Simulation summary

At the CHGNet 0.3.0 (machine-learned potential) level, CaAlGa3O7 (#1) (uniaxial [010] strain of -1%) (remark: without LO-TO splitting) shows a highest phonon wavenumber at q = 0 (without LO–TO splitting) of 795 1/cm. According to PBEsol, KRbLi2Te2 (#99) has an average high-frequency dielectric constant of 4.591, a direction-averaged n(0) of 2.143 and a birefringence (ne − no) of -0.086. According to r2SCAN, BaSr2CaZn (#123) has a resistivity ρ at 300 K of 83.5 micro-ohm cm. According to BEEF-vdW, CoRu3Sn8 (#89) has a V/N of 20.0 Å³ per atom. At the SevenNet-l3i5 (machine-learned potential) level, MgTiIrGa (#216) shows a single-crystal elastic constant C11 of 124.3 GPa, a single-crystal elastic constant C12 of 154.8 GPa and a single-crystal elastic constant C44 of 92.09 GPa. At the r2SCAN level, hexagonal perovskite BaNiO3 (uniaxial [0001] strain of -3%) shows a V/N of 12.9 Å³ per atom. Experiment gives unstrained BaNiO3 (P63/mmc) a volume of 13.20 Å³/atom (diffraction). According to BEEF-vdW, Mo5Pt (Cmmm) (on the lattice of V5Pt) has a computed band gap Eg of 0.00 eV. At the rVV10 level, GeAlSbSe (#156) shows a V/N of 28.4 Å³ per atom.